Computed values

[DFT-r2SCAN] hexagonal Nb2Mn3Al [P6_3/mmc]: cell volume per atom = 15 Å3/atom
[DFT-r2SCAN] zinc orthosilicate phase III: cell volume per atom = 12 Å3/atom [lab value: Zn2SiO4 (R-3): volume = 12.46 Å³/atom (diffraction)]
[DFT-r2SCAN] orthorhombic PtGaAl [Cmce]: cell volume per atom = 17 Å3/atom
[DFT-r2SCAN] monoclinic ordered In0.25Al0.75N [Cm]: cell volume per atom = 12 Å3/atom
[DFT-r2SCAN] SrAg2SnO4 [P-1]: cell volume per atom = 14 Å3/atom
[DFT-r2SCAN] SrCu2F6 [Fmmm]: cell volume per atom = 13 Å3/atom
[DFT-r2SCAN] ilmenite silver metaantimonate: cell volume per atom = 14 Å3/atom [lab value: AgSbO3 (Fd-3m): volume = 13.44 Å³/atom (298 K, diffraction)]
[DFT-r2SCAN] rhombohedral Mn3NiSi4 [R3]: cell volume per atom = 11 Å3/atom
[r2SCAN+rVV10] rhombohedral La3Th9Sb13Te3 [R3]: cell volume per atom = 30 Å3/atom
[DFT-r2SCAN] monoclinic Ga2N [P2_1], NM calculation: cell volume per atom = 14 Å3/atom
[DFT-r2SCAN] Na2W4O13 [P-1]: cell volume per atom = 13 Å3/atom
[r2SCAN+rVV10] Ca5P3 [Pnma]: cell volume per atom = 25 Å3/atom